Computed values

Task: estimate the r2SCAN result for alpha-tin monoxide.
Answer: calculated VBM–CBM gap 0.26 eV
Measurements on it find a band gap of 0.7 eV.

Task: estimate the PBE result for TaHfPb2O6 (P4/mmm).
Answer: density of states within about 0.2 eV of the Fermi energy 0.357 states/eV per atom

Q: What does PW91 give for AlInN2 (Cm) (remark: doubtful: it includes the strain energy of another functional's geometry)?
A: The formation enthalpy is -0.62 eV/atom.

Task: estimate the PBEsol result for chalcopyrite silver aluminum selenide (I-42d).
Answer: V/N 24.1 Å^3/atom
Experiment gives it a volume of 23.83 Å³/atom (diffraction).

Task: estimate the WC result for vacancy-ordered double perovskite cesium hexachloroplatinate (under biaxial strain of +0.75% in the (001) plane).
Answer: effective mass of electrons 0.87 m_0

Task: estimate the HSE06 result for CuNaRbBr4 (I-4m2).
Answer: largest local magnetic moment (spin contribution) 0.556 μ_B

Q: What does SevenNet-l3i5 (machine-learned potential) give for NiPtCoFe (Pmmm) (under biaxial strain of +0.75% in the (001) plane)?
A: The energy relative to the unstrained structure is 1.250 meV atom⁻¹ and the mean in-plane normal stress in the tension-positive convention is 2.134 GPa.

Task: estimate the vdW-DF result for Sn3SiS4Se4 (P-3m1) (remark: doubtful: the gap is so narrow that the bands may be inverted).
Answer: effective mass of electrons 0.18 m_0